- CdS (P3121): r²SCAN volume per atom 22 Å³ per atom; vs experiment: CdS (F-43m): volume = 24.81 Å³/atom (diffraction)
- TiZrSi$_2$O$_8$ (C222, no. 21): r2SCAN+D3(BJ)-ATM volume per atom 11 Å³ per atom
- Sc3ZrCu2 (P4/mmm), -2.4% biaxial strain in the (001) plane: HSE06 volume per atom 19 Å³ per atom
- Ga3Al2N4P (Cm): HSE06 volume per atom 12 Å³ per atom